Simulation summary

## LiTi3S6 (P-3m1, #164)
PBE+D3(BJ) results
remark: doubtful
electronic DOS in a window of about ±0.4 eV centered on the Fermi energy: 0.350 states/eV per atom

## rutile GeO2 (P42/mnm), (100) surface, 20.1 Å film
HSE06@PBE results
calculated band gap: 3.22 eV
experiment: bulk GeO2 (rutile, P42/mnm): band gap 4.68 eV

## Ag2O3 (Fdd2, #43)
PBE results
calculated minimum direct band gap: 0.576 eV

## AuBr (Fddd, #70), S substitutional on Br (SBr), 25% S doping, +2% biaxial strain in the (110) plane
PBE results
net magnetic moment of the simulation cell (spin only): 0.992 μB
largest single-site spin moment (m_max): 0.365 μB

## Ge6S2SeTe3 (P1, #1), P substitutional on S (PS) (site 1 of 2), 1 of 4 replaced
r²SCAN results
remark: doubtful: it includes the strain energy of another functional's geometry
substitution energy E_sub: 0.80 eV

## AgCrSe2 (R3m), Cu substituting for Ag, 1 in 7
PBEsol results
substitution energy E_sub: 0.11 eV

## (0 0 1) Cs2CdF4 surface (I4/mmm, #139), 14.9 Å thin film
HSE06 results
ionization potential (IP): 6.93 eV

## C40 CrSi2 (P6222), (0001) surface, 8.5 Å film
MACE-MPA-0 (machine-learned potential) results
surface energy σ: 1.64 J m-2

## TaNbO5 (P2/m, #10), neutral Nb-site vacancy (VNb), cell size N_atoms = 28
PBEsol results
remark: doubtful
calculated highest occupied to lowest unoccupied eigenvalue gap: 0.113 eV

## (1 1 0) bcc Au surface, 4.6 Å thin film
WC results
electronic DOS in a window of about ±0.2 eV centered on the Fermi energy: 0.316 states/eV per atom

## HfZrSi2O8 (I-4m2), Bi substituting for Si (site 1 of 2), 1 in 6
r²SCAN results
net magnetic moment of the simulation cell (spin only): 1 μB
largest single-site spin moment (m_max): 0.282 μB

## ordered NbAs0.75P0.25 (Cm, #8)
r²SCAN results
E_f: -0.87 eV per atom

## GeS2 (P42/nmc), sheet, 4 layers
r²SCAN+rVV10 results
electron affinity: 4.40 eV

## (10-10) ordered PbS0.75Se0.25 surface (R-3m, #166), 6.2 Å thin film
SCAN results
electron affinity: 4.33 eV

## Y3GaO6 (R3, #146)
PBE results
calculated band gap: 4.10 eV
experiment: Y3GaO6 (Cmc21): band gap 5.49 eV (powder, UV-visible absorption)

## millerite (NiS) (R3m), (11-20) surface, 9.4 Å film
LDA results
workfunction: 5.27 eV

## Hf5ZrN6 (C2/m)
MACE-MPA-0 (machine-learned potential) results
lowest zone-centre optic mode frequency (negative when imaginary): 84.43 cm-1

## NiPtAs4 (P21/c)
r²SCAN results
calculated band gap: 0.00 eV

## (1 1 0) TaW2Mo2 surface (I4/mmm, #139), 6.8 Å thin film
PBE results
electronic DOS in a window of about ±0.2 eV centered on the Fermi energy: 1.000 states/eV per atom

## Zr3NbC4 (R-3m, #166), neutral antisite Nb on the Zr sublattice (NbZr) (site 2 of 2), 32-atom supercell, elemental reference states
PBE results
remark: doubtful: it includes the strain energy of another functional's geometry
defect formation energy: 0.38 eV

## Na3PN2O6 (Imm2, #44)
PBEsol results
εs: 6.5

## (1 0 0) Mo3B2 surface (P4/mbm, #127), 6.0 Å thin film
r²SCAN results
workfunction: 4.56 eV

## BeCdHgSe3 (P3m1), (11-20) surface, 8.1 Å film
LDA results
ionization potential (IP): 5.89 eV

## (0001) Te-I surface, 4.0 Å thin film
r²SCAN results
workfunction: 4.31 eV
experiment: Te (A8, P3121): work function 4.76 eV (photoelectric)

## CaFeCoP2 (I-4m2), (100) surface, 5.7 Å film
LDA results
remark: doubtful
surface energy σ: 2.05 J m-2

## (10-10) AlN surface, 13.6 Å thin film
PBE+rVV10L results
calculated minimum direct band gap: 2.704 eV
experiment: bulk AlN (wurtzite, P63mc): band gap 5.9 eV (300 K)

## ordered Ga0.5Al0.5As (P3m1, #156), Be substitutional on Al (BeAl) (site 3 of 3), 1 of 12 replaced
PET-OMat-S+D3(BJ) (machine-learned potential) results
substitution energy E_sub: 0.74 eV

## ZrVSe4 (Pc)
PBEsol results
E_f: -0.86 eV per atom

## ZrMo2 (I4_1/amd, #141), with -0.8% equibiaxial strain applied parallel to (001)
LDA results
electronic DOS in a window of about ±0.4 eV centered on the Fermi energy: 0.620 states/eV per atom

## Zr2Sn2S3Se5 (P1), neutral Sn vacancy (next to 1 S and 5 Se), 24-atom cell, from the pure elements
optB86b-vdW results
remark: doubtful: it includes the strain energy of another functional's geometry
defect formation energy: 3.63 eV

## 2H-PbI2 (P-3m1, #164), two-dimensional (2D) nanosheet, 1 ML
LDA results
conduction-band effective mass: 0.25 m0

## ordered Ga0.6Al0.4P0.8As0.2 (Imm2, #44), neutral Ga-site vacancy (VGa) (next to 1 As and 3 P), 30-atom supercell, elemental reference states
LDA results
remark: doubtful: it includes the strain energy of another functional's geometry
defect formation energy: 4.47 eV